DFT results

* UBaRbO4 (I4mm, #107): hybrid DFT (HSE06) magnitude of the largest U magnetic moment within atomic spheres 0.85 μ_B
* YbPdGe (Imm2): DFT (r2SCAN) magnetic polarization J 0.004 T, spin polarization at E_F -7 %
* Sn3AuTe2 (I4/mmm, #139): r²SCAN+rVV10 width of the hyperbolic region 0.00 eV, average interband ε₂ between 800 and 2500 nm 48
* monoclinic TiBr4: r²SCAN+rVV10 average Bader volume per Ti atom 10.4 Å^3, average Bader volume per Br atom 39.8 Å^3
* U2PS (R-3m, #166): DFT (r2SCAN) uranium 6d density of states at the Fermi energy per eV per uranium atom 0.43, uranium 5f density of states at the Fermi energy per eV per uranium atom 0.75, phosphorus 3p density of states at the Fermi energy per eV per phosphorus atom 0.053, sulfur 3p density of states at the Fermi energy per eV per sulfur atom 0.046
* Cu2GdCeO2Te2 (P4mm, #99): DFT (r2SCAN) number of electrons in occupied 5d states per Ce atom 1.3, VBM-referenced center of mass of the occupied Ce 5d partial DOS -4.92 eV, number of electrons in occupied 4f states per Ce atom 1.2, VBM-referenced center of mass of the occupied Ce 4f partial DOS -0.44 eV, number of electrons in occupied 5d states per Gd atom 1.3, VBM-referenced center of mass of the occupied Gd 5d partial DOS -4.94 eV
* AuAgC4S4O12F12 (C2/c, #15): r²SCAN+rVV10 average Bader volume per Ag atom 19.2 Å^3, average Bader volume per Au atom 17.8 Å^3, average Bader volume per C atom 3.2 Å^3, average Bader volume per S atom 5.0 Å^3, average Bader volume per O atom 15.2 Å^3, average Bader volume per F atom 15.0 Å^3
* DyRbS2 (R-3m, #166): r²SCAN+rVV10 average volume per atom 26.8 Å³/atom; vs measured: volume 27.22 Å³/atom (293 K, diffraction)
* Al3HfSc4 (P4/mmm, #123): DFT (r2SCAN) width of the hyperbolic region 0.00 eV, average interband ε₂ between 800 and 2500 nm 32
* MnRhZn2 (Fm-3m): DFT (r2SCAN) manganese 3d density of states at the Fermi energy per eV per manganese atom 0.31, rhodium 4d density of states at the Fermi energy per eV per rhodium atom 0.33, zinc 3d density of states at the Fermi energy per eV per zinc atom 0.007
* NiPdAl (P4/nmm): DFT (r2SCAN) (remark: metallic, and in good metals electrons carry most of the heat) K/μ 5.56, longitudinal sound velocity 5.10 km/s, transverse speed of sound 1.94 km/s, v_m 2.20 km/s, Θ_D 277 K, minimum phonon thermal conductivity 0.90 W m-1 K-1
* AlZn4 (I4/m, #87): DFT (r2SCAN) ⟨q_Bader⟩(Zn) -0.18 e, ⟨q_Bader⟩(Al) 0.72 e